Calculated properties

ScZrNi2 in Fm-3m, no. 225 was studied in AM05, where its formation enthalpy equals -0.42 eV per atom. NbCu2 in I4/mmm, no. 139 was studied in RPA@r2SCAN, where its formation enthalpy equals 0.08 eV per atom. Na3AgO2 in Ibam, no. 72 was studied in vdW-DF-cx, where its formation enthalpy equals -1.16 eV per atom. BaGa4Si3 in P4/mmm, no. 123 was studied in r²SCAN, where its formation enthalpy equals -0.12 eV per atom. Within vdW-DF-cx, GaAl4As2Bi3 in I-4m2, no. 119 (remark: doubtful: it includes the strain energy of another functional's geometry) is found to have a formation enthalpy of -0.05 eV per atom. In experiments on GeS2 (P21/c), the formation enthalpy is -125 kJ/mol, or -0.431 eV per atom (at 298 K, by fluorine bomb calorimetry). Within r2SCAN+D3(BJ), GeS2 in Pa-3 is found to have a formation enthalpy of -0.04 eV per atom. ScZrP in P4/nmm was studied in MS-PBEl, where its formation enthalpy equals -1.03 eV per atom. NaCaBi in F-43m was studied in PET-OMat-S+D3(BJ) (machine-learned potential), where its formation enthalpy equals -0.63 eV per atom. Within r2SCAN+SOC, Zr2GaC MAX phase is found to have a formation enthalpy of -0.87 eV per atom. Within r²SCAN, WIr4Al5 in P4/mmm, no. 123 is found to have a formation enthalpy of -0.79 eV per atom. ordered ZnSn0.5Ge0.5O3 in R3, no. 146 was studied in GGA-PBEsol, where its formation enthalpy equals -1.60 eV per atom. Within optB88-vdW, Ta2V3Ni in R-3m is found to have a formation enthalpy of -0.14 eV per atom.